Within DFT-LDA, trigonal CHfN₂Ti₂ [P3m1] ((0001) in-plane biaxial strain of +2%) is found to have an average volume per atom of 10.3 Å3/atom. Within DFT-LDA, Sr2HfSnO6 [P4/mmm] (at 6 GPa) is found to have an average volume per atom of 12.8 Å3/atom. Within r2SCAN meta-GGA, trigonal CdMgO₃Zn [P3m1] ((112̄0) in-plane biaxial strain of -2%) is found to have an average volume per atom of 10.5 Å3/atom. HfZr3O8 [I-42m] (+0.5% uniaxial strain along [001]) was studied in SevenNet-0+D3(BJ) (machine-learned potential), where its average volume per atom equals 11.4 Å3/atom. CsBiF6 [R-3] (+0.5% biaxial strain in the (0001) plane) was studied in DFT (PBE), where its average volume per atom equals 21.0 Å3/atom. In the lab, unstrained CsBiF6 (R-3) shows a volume of 18.78 Å³/atom (diffraction). Within PBE+D3(BJ), rhombohedral Sc₂SeTe₂ [R3m] is found to have an average volume per atom of 26.9 Å3/atom. Within r2SCAN meta-GGA, hexagonal ordered Hg₀.₅Zn₀.₅S [P6₃mc] (under 3 GPa pressure) is found to have an average volume per atom of 21.7 Å3/atom. tetragonal Ru₂TaTi [P4/mmm] ((110) in-plane biaxial strain of +1%) was studied in PET-MAD-S 1.6 (machine-learned potential), where its average volume per atom equals 15.4 Å3/atom. Pb2ZrTiO6 [Pmm2] (-2.25% biaxial strain in the (100) plane) was studied in DFT (PBE), where its average volume per atom equals 13.6 Å3/atom. Within PET-OMat-S (machine-learned potential), rhombohedral AgAl₂Ni [R3m] is found to have an average volume per atom of 15.0 Å3/atom. monoclinic Ga₅InP₆ [Cm] was studied in MACE-MPA-0+D3(BJ) (machine-learned potential), where its average volume per atom equals 21.2 Å3/atom. tetragonal CaCdHg₆S₈ [P4̄2m] (under 8 GPa pressure) was studied in SevenNet-0 (machine-learned potential), where its average volume per atom equals 24.3 Å3/atom.